Cr1 N2 Ti1 W2 (P4mm) by PBEsol+DMFT => largest persistent d-electron local moment in the paramagnet 0.059 Bohr magnetons, maximum instantaneous local moment of a d shell 1.794 Bohr magnetons, quasiparticle mass renormalisation 1.081
Ag2ZnAsS4 (I-4), neutral Zn vacancy, 32-atom cell by HSE12s => electronic density of states near the Fermi level (within about 0.4 eV) 0.270 states/eV per atom
Cu1 In1 Se4 Si1 (C2) by SOGGA11-X => calculated bandgap energy 4.01 eV
Ca1 Rb1 Sb1 (100) surface (P4/nmm), d$_{slab}$ = 13.3 Å by GGA-PBEsol => surface energy σ 0.46 J/m2
Ca1 Ni2 O5 (Pmmn), Pt$_{\mathrm{Ni}}$ defect, 1/8 substitution by GGA-PBEsol => energy of substitution 1.69 eV
Mo3 Nb1 S4 Se4 (Pmm2), I$_{\mathrm{S}}$ defect (next to 3 Mo), 1/16 substitution by r2SCAN+D3(BJ)-ATM => energy of substitution 1.10 eV
C1 N2 Ti2 V1 (I4/mmm) by r²SCAN => atomic volume 9.3 Å3/atom
Cd1 In4 Mn1 Rh6 (Cmmm) by PBEsol+DMFT => largest persistent d-electron local moment in the paramagnet 4.134 Bohr magnetons, maximum instantaneous local moment of a d shell 4.215 Bohr magnetons
Mg3Zn2In, (110) film, about 9 Å thick (on the ordered crystal's own axes), with Ag for the outermost Mg by r²SCAN (remark: doubtful) => electronic density of states near the Fermi level (within about 0.2 eV) 0.399 states/eV per atom
Ga1 N1 Ti6 (11$\bar{2}$0) surface (R$\bar{3}$), d$_{slab}$ = 7.7 Å by HSE => work function 3.68 eV
Sn2Pb19S15Se6 (Cm), far pair by GGA-PBEsol => cell length a 7.276 Å, unit-cell edge length b 12.61 Å, cell length c 24.15 Å, minimum Sn–Sn separation 7.119 Å
O1 Sc2 (001) surface (I4$_{1}$/amd), d$_{slab}$ = 12.0 Å by r2SCAN+D3(BJ)-ATM => surface energy σ 1.37 J/m2
Ca1 Co1 Ge2 Pd1 (I$\bar{4}$m2), Va$_{\mathrm{Co}}$[0] defect, 25-atom simulation cell by HSE12 => electronic density of states near the Fermi level (within about 0.4 eV) 0.335 states/eV per atom, spin polarisation in the vicinity of the Fermi level 3.81 %, total spin moment m$_{s}$ of the cell 6.629 Bohr magnetons, highest spin magnetic moment among all atomic sites 1.886 Bohr magnetons
Fe7 Si1 (100) surface (I4/mmm), d$_{slab}$ = 5.9 Å by r²SCAN (remark: doubtful: it includes the strain energy of another functional's geometry) => surface energy σ 2.31 J/m2
Al1 Pd2 Pt1 (P4/mmm) by EAM (force field) => Hill-averaged shear modulus G$_{H}$ 54.36 GPa, VRH Young's modulus 149.6 GPa, enthalpy of mixing ΔH$_{mix}$ from the Pm$\bar{3}$m end members Pt$_{3}$Al and Pd$_{3}$Al 30.47 meV atom⁻¹, VRH Poisson's ratio 0.376, aggregate compressional wave velocity V$_{P}$ 4.754 km/s, polycrystalline shear wave velocity 2.118 km/s
Cl1 Cs1 H1 O1 Rb1 (Cm) by r2SCAN+D4 => hole effective mass (harmonic mean over directions) 2.317 m_0
Al1 Ge2 Pt7 (I4/mmm), Sb$_{\mathrm{Ge}}$ defect, 1/6 substitution by r2SCAN+SOC (remark: doubtful: it includes the strain energy of another functional's geometry) => energy of substitution 0.46 eV
Al1 Cd1 Sb1 Se1 (11$\bar{2}$0) surface (R3m), d$_{slab}$ = 6.5 Å by r2SCAN+D4 => calculated min. direct gap 1.311 eV
perovskite CdSnO$_{3}$ (100) surface, d$_{slab}$ = 11.2 Å by MACE-MPA-0+D3(BJ) (machine-learned potential) => surface energy σ 1.47 J/m2
Fe2 O7 P2 (P2$_{1}$/c) by GAM => highest spin magnetic moment among all atomic sites 3.649 Bohr magnetons
As1 In4 N1 P2 (Pmm2), H$_{\mathrm{i}}$[0] defect, 32-atom simulation cell by DFT-LDA => electronic density of states near the Fermi level (within about 0.4 eV) 0.126 states/eV per atom
Ga1 Rh1 Sb1 (F$\bar{4}$3m), Bi$_{\mathrm{Sb}}$ defect, 1/8 substitution by r²SCAN => cell length a 6.148 Å, ⟨d⟩ from the doped site to its 4 NNs 2.742 Å, relative variation of the volume per atom 1.101 %
Ge1 O6 Pd2, F$_{\mathrm{O}}$ defect (next to 2 Ge and 1 Pd) in a sheet, 1/30 substitution by GGA-PBEsol => ionization potential 6.81 eV
Al5 Co4 Ir1 (Cmmm) by mBEEF => electronic density of states near the Fermi level (within about 0.4 eV) 0.414 states/eV per atom
Cu3 Hg4 Pt1 (Pmmm) by r²SCAN => cell length a 3.562 Å, unit-cell edge length b 4.316 Å, cell length c 8.649 Å, crystallographic density D$_{x}$ 14.84 g/cm3, ⟨d$_{NN}$⟩ 2.776 Å, average bond length from Hg to its 12 closest atoms 2.885 Å
Bi1 In2 Sb1 Zr12 (Fm$\bar{3}$) by optPBE-vdW (remark: doubtful: it includes the strain energy of another functional's geometry) => enthalpy of mixing ΔH$_{mix}$ from the Pm$\bar{3}$ end members Zr$_{6}$InBi and Zr$_{6}$InSb -5.718 meV atom⁻¹
Ge1 Hf1 (001) surface (Cmcm), d$_{slab}$ = 9.6 Å by HSE => calculated bandgap energy 0.00 eV; vs measured: bulk Ge1 Hf1 (Pnma): band gap 0 eV (metallic, no gap)
Cr1 Ta2 (001) surface (I4/mmm), d$_{slab}$ = 9.7 Å by HISS => electronic density of states near the Fermi level (within about 0.2 eV) 0.337 states/eV per atom
As1 K2 Pb2 Sb1 (11$\bar{2}$0) surface (P3m1), d$_{slab}$ = 8.8 Å by HSE => calculated bandgap energy 0.60 eV
Ir2 Pd1 Si2 (100) surface (P4/mbm), d$_{slab}$ = 10.5 Å by GGA-PBEsol => surface energy σ 2.35 J/m2
P2 Se1 (P2$_{1}$/m), S$_{\mathrm{Se}}$ defect, 1/8 substitution by HSE06+D3(BJ) => calculated largest gap near E$_{F}$ 0.587 eV, calculated HOMO-LUMO energy gap ΔE$_{HL}$ 0.587 eV
Al1 Zn1 (P4/mmm), Cu$_{\mathrm{Zn}}$ defect, 1/16 substitution by r2SCAN+SOC (remark: doubtful: it includes the strain energy of another functional's geometry) => energy of substitution -0.34 eV